DFT results

formula, symmetry, case, method, remark, result, experimental value
BiAsSe2Te, R-3m, -, rev-vdW-DF2, -, calculated min. direct gap 0.376 eV, -
Sc2SiSe, R-3m, -, MS-PBEl, -, DOS within ~0.2 eV of E_F 0.196 states/eV per atom; average electron speed at the Fermi level 5.463 10⁵ m/s, -
TiIrCu4, F-43m, "biaxial ε_∥ = -1.2%, (001) plane", r²SCAN+rVV10+SOC, -, mean atomic volume 12.1 A^3/atom, -
Pt2Ni2CoRu3, I4mm, -, GGA-PBEsol, -, ΔH_f 0.05 eV/atom, -
RbKNaSb, P-6m2, -, DFT-LDA, -, mean atomic volume 36.5 A^3/atom, -
Mg4Au3Sb, I4/mmm, -, r²SCAN, -, mean atomic volume 19.0 A^3/atom, -
Ti2MnNi2CoAl2, P-4m2, -, HISS, -, DOS within ~0.2 eV of E_F 0.320 states/eV per atom, -
Pt2CuZn, I4/mmm, -, WC, -, DOS within ~0.2 eV of E_F 0.360 states/eV per atom; average electron speed at the Fermi level 7.819 10⁵ m/s, -
MgSn4S5, I4/m, -, DFT-LDA, doubtful: it includes the strain energy of another functional's geometry, ΔH_f -0.68 eV/atom, -
Ga4NAsSb2, P3m1, -, r²SCAN, -, calculated band gap 0.00 eV, -
Fe3InCd2, P4/mmm, -, GGA-PBEsol, -, ΔH_f 0.34 eV/atom, -
Ag3CuS2, I41/a, "biaxial ε_∥ = -1.6%, (001) plane", GGA-PBEsol, -, calculated band gap 0.84 eV, "unstrained Ag3CuS2 (tetragonal, I41/amd): band gap 1.05 eV (298 K, direct, approximate value)"
thortveitite-type magnesium diarsenate, -, +1% axial strain in the [010] direction, HSE, -, calculated band gap 5.37 eV, -
Ba2SrPbS4, P2/m, -, GGA-PBEsol, doubtful, m_e* 0.46 m₀, -
CoPt, P4/nmm, -, EAM (force field), -, mean atomic volume 12.9 A^3/atom, CoPt (P4/mmm): volume 13.34 Å³/atom (diffraction)
Co8Pt, I4/mmm, "uniaxial strain ∥ [110]: +1%, transverse dimensions constant", r²SCAN, -, DOS within ~0.2 eV of E_F 0.782 states/eV per atom; spin polarisation in the vicinity of the Fermi level -67.20 %; highest spin moment of any atom 1.901 μ_B, -